AM05 gives Rh substituting for Pd (4-fold site) in Pd2Si (P31m) (1 in 18) a density of states within about 0.4 eV of the Fermi energy of 0.274 states/eV per atom.
r2SCAN+D3(BJ)-ATM+SOC gives a neutral sulfur-site vacancy (site 6 of 6) in MoTaS3Se (P3m1) (supercell size: 36 atoms) a density of states within about 0.4 eV of the Fermi energy of 0.271 states/eV per atom.
r²SCAN gives Ga2In6PNAs6 (P1) a formation enthalpy of -0.29 eV/atom.
r²SCAN gives SnMgP(100) surface (P4/nmm) (film thickness 8.8 Å) an avg. NN distance r_NN of 2.498 Å, a film thickness t from the outermost nuclear positions of 6.801 Å and a minimum interatomic distance of 2.441 Å.
r2SCAN+D3(BJ)-ATM gives TiSc2B6(10-10) surface (P6/mmm) (film thickness 13.9 Å) a surface energy per unit area of 3.33 J m⁻².
r2SCAN+D3(BJ)-ATM gives Hg4MgSTe4 (I-4m2) a calculated min. direct gap of 0.156 eV.
GGA-PBEsol predicts that WHfC (P31m) has a density of states within about 0.4 eV of the Fermi energy of 0.469 states/eV per atom.
HISS gives Cr3B2(101) surface (P4/mbm) (film thickness 7.6 Å) a density of states within about 0.2 eV of the Fermi energy of 0.269 states/eV per atom.
HSE predicts that a substitutional zinc atom (site 1 of 2) in germanium (P4_32_12) (sublattice concentration 1/48) has a calculated widest DOS gap near the Fermi level E_F of 0.323 eV and a calculated highest occupied to lowest unoccupied eigenvalue gap of 0.135 eV.
GGA-PBEsol gives the (11-20) surface of Mg6Pd2Cu (P-3m1) (6.9 Å film) a surface energy per unit area of 0.95 J m⁻².
SevenNet-l3i5 (machine-learned potential) gives PdScSi(001) surface (Pnma) (film thickness 7.5 Å) a surface energy per unit area of 1.58 J m⁻².
r²SCAN gives AlGa3N2As2(010) surface (Cm) (film thickness 5.3 Å) a calculated min. direct gap of 1.262 eV.
r²SCAN gives SnZn5Sc6(010) surface (Cmmm) (film thickness 7.1 Å) a surface energy per unit area of 1.47 J m⁻².
GGA-PBEsol gives Na substituting for Au in Au (Fm-3m) (1 in 27) a substitution energy E_sub of -0.62 eV.
DD-r2SCANH predicts that a scandium atom occupying a titanium lattice site (site 2 of 2) in Ti3La4O12 (R-3) (sublattice concentration 1/6) has a calculated widest DOS gap near the Fermi level E_F of 4.267 eV, a calculated highest occupied to lowest unoccupied eigenvalue gap of 0.000 eV, a net spin magnetization integrated over the cell of 1 μB and a largest single-site spin moment (m_max) of 0.300 μB. When undoped Ti3La4O12 (R-3) is measured, the band gap is 3.95 eV (powder, diffuse reflectance onset).
PBEsol+SOC predicts that EuPtGe3 (I4mm) (remark: doubtful) has a density of states within about 0.2 eV of the Fermi energy of 0.846 states/eV per atom.